First-principles data

Task: estimate the optB88-vdW result for pyrite-type nickel diselenide.
Answer: longitudinal speed of sound 4.56 km/s, transverse speed of sound 2.38 km/s and Debye temperature 304 K
When it is measured, the Debye temperature is 297 K (calorimetric, low-temperature limit).

Q: What does DFT (PBE) give for orthorhombic PrLuSe3 (#63)?
A: The energy of formation is -1.85 eV per atom.

Q: What does DFT (r2SCAN) give for spinel CuRh2S4 (Fd-3m)?
A: The longitudinal speed of sound is 5.49 km/s, the transverse speed of sound is 2.55 km/s and the Debye temperature is 332 K.

Task: estimate the hybrid DFT (HSE06) result for monoclinic sodium trihydrogen selenite (#14).
Answer: lattice constant a 5.848 Å, lattice constant b 5.098 Å, lattice constant c 11.577 Å and cell angle β 117.68 degrees

Q: What does vdW-DF2 give for orthorhombic PrNi (#63)?
A: The volume is 24.3 Å³ per atom.
Experiment gives it a volume of 22.06 Å³/atom (diffraction).

Task: estimate the MS2 result for beta-germanium disulphide.
Answer: volume 28.8 Å³ per atom
As measured, it has a volume of 25.78 Å³/atom (diffraction).

Task: estimate the BLYP result for rutile tin(IV) oxide (#136).
Answer: lattice constant a 4.880 Å and lattice constant c 3.265 Å
Experiment gives SnO2 (P42/mnm) a = 4.74, c = 3.187 Å (powder, room-temperature XRD).

Q: What does hybrid DFT (HSE06) give for TiAl3-type VPt3?
A: The volume is 14.9 Å³ per atom.
In the lab, it shows a volume of 14.58 Å³/atom (diffraction).

Q: What does r2SCANh give for double perovskite Ca2AlTaO6?
A: The theoretical least direct gap is 5.76 eV.

Task: estimate the vdW-DF2 result for hcp chromium(I) hydride.
Answer: net moment 0.00 μB per atom

Task: estimate the HSE06+D3 result for orthorhombic magnesium ferrite (#74) (remark: D3 may have made this false; the highest of several in any direction).
Answer: LO phonon at Γ 754 cm⁻¹

Task: estimate the revPBE+D3 result for CrB-type yttrium monosilicide.
Answer: energy of formation -0.97 eV per atom
Experiment gives it a formation enthalpy of -135 kJ/mol (298 K).